- CsCl-type LiAg [Pm-3m], +2% uniaxial strain along [110]: vdW-DF-C09 DOS near E$_F$ (about ±0.2 eV) 0.291 states/eV per atom, E(ε) − E(0) 1.388 meV atom⁻¹, uniaxial stress σ (positive in tension) 1.069 GPa
- PbGe7 [I-42m]: DFT-PBE volumetric mass density 5.711 g/cm^3, mean nearest-neighbor separation 2.533 angstrom, cell parameter a 5.928 angstrom, c-axis lattice parameter 11.84 angstrom, ⟨d$_{NN}$⟩ (Pb site, 4-fold coordination) 2.717 angstrom
- In$_5$PAs$_2$Sb$_2$ [Cm, #8], (010) plane strained biaxially by -1.2%: DFT-PBEsol cell parameter a 14.41 angstrom, b lattice parameter 4.440 angstrom, c-axis lattice parameter 10.63 angstrom, volumetric mass density 5.606 g/cm^3, mean nearest-neighbor separation 2.625 angstrom, shortest As–neighbor distance in the first coordination shell 2.609 angstrom
- NiAs-type TiS, uniaxial [11$\bar{2}$0] strain of -1.5%: SevenNet-0 (machine-learned potential) E(ε) − E(0) 1.385 meV atom⁻¹, uniaxial stress σ (positive in tension) -2.000 GPa
- cubic CaCsBr$_3$, at p = 3 GPa: RPBE calculated bandgap 4.75 eV
- cubic perovskite NbSrO$_3$ [Pm$\bar{3}$m, #221]: DFT-PBEsol cell volume per atom 13.0 Å^3/atom [experimental value: NbSrO3 (Pnma): volume = 13.07 Å³/atom (diffraction)]
- PtZrCo$_6$Ge$_5$ [P$\bar{6}$m2, #187]: DFT-PBE cell volume per atom 13.6 Å^3/atom
- NbTa$_2$TiC$_4$ [Cmmm, #65], (001) plane strained biaxially by -1.6%: MACE-MPA-0 (machine-learned potential) cell volume per atom 10.7 Å^3/atom
- Sb$_2$Te$_3$ [R$\bar{3}$m, #166], at p = 4.5 GPa: DFT (LDA) second-order elastic constant C$_{44}$ 65.29 GPa
- ordered NiGa$_{0.4}$Al$_{0.6}$ [P4/mmm, #123]: DFT-r2SCAN (remark: doubtful: it includes the strain energy of another functional's geometry) enthalpy of formation -0.56 eV atom⁻¹
- RuOsAs$_4$ [P2/m, #10], uniaxial [001] strain of +1.5%: DFT-PBE cell parameter a 5.453 angstrom, b lattice parameter 3.028 angstrom, c-axis lattice parameter 6.340 angstrom, volumetric mass density 9.374 g/cm^3, mean nearest-neighbor separation 2.489 angstrom, shortest As–neighbor distance in the first coordination shell 2.488 angstrom
- ordered Ga$_{0.5}$Al$_{0.5}$Sb [R3m, #160]: DFT-PBEsol calculated bandgap 0.29 eV
- Ti$_2$CaSrO$_6$ [P4mm, #99]: rigid-ion Morse (force field) (remark: doubtful) cell volume per atom 11.7 Å^3/atom
- GeIn2S2Te2 [Imm2]: DFT-PBEsol calculated bandgap 0.00 eV
- Hf4Ti2SiGeO16 [P-4m2]: MACE-MPA-0+D3(BJ) (machine-learned potential) (remark: without LO-TO splitting) highest Γ-point phonon frequency 967 cm-1
- NbMo2 [Fmmm]: LDA (VWN) calculated bandgap 0.00 eV
- Ga$_3$Se$_2$S [Cm, #8]: PBE+D3(BJ) volumetric mass density 4.714 g/cm^3, mean nearest-neighbor separation 2.405 angstrom, cell parameter a 15.85 angstrom, b lattice parameter 3.713 angstrom, c-axis lattice parameter 11.68 angstrom, conventional unit-cell parameter β 125.1 degrees
- orthorhombic perovskite ZrBaS$_3$, (100) plane strained biaxially by +1%: DFT-r2SCAN E(ε) − E(0) 1.288 meV atom⁻¹, mean in-plane normal stress in the tension-positive convention 0.829 GPa
- L12 Pt$_3$Fe, at the lattice parameters of VPt$_3$: DFT-PBEsol calculated bandgap 0.00 eV
- SiC [P$\bar{6}$m2, #187], initial symmetry P$\bar{6}$m2: DFT (LDA) calculated bandgap 1.58 eV [experimental value: SiC (hexagonal, P63mc): band gap = 3.26 eV]
- InSc$_2$YN$_4$ [Pmmm, #47], (100) plane strained biaxially by +2%: DFT-PBEsol longest N–X distance (X = first-shell neighbor) 2.382 angstrom, perpendicular strain ε$_⊥$ along the (100) normal -0.954 %
- CrAuTe$_2$ [P$\bar{3}$m1, #164]: RPBE (remark: not the ground state) DOS near E$_F$ (about ±0.2 eV) 0.355 states/eV per atom, average v$_F$ 5.225 10⁵ m/s, spin polarisation near the Fermi level 31.89 %, maximum site-projected spin moment 3.270 Bohr magnetons
- As$_2$SeS$_2$, sheet: DFT-PBE average electron effective mass 1.16 m_0
- Ni3ZnN [Pm-3m], on the lattice of Mn3ZnN: PET-OMat-S (machine-learned potential) (remark: without LO-TO splitting) highest Γ-point phonon frequency 547 cm-1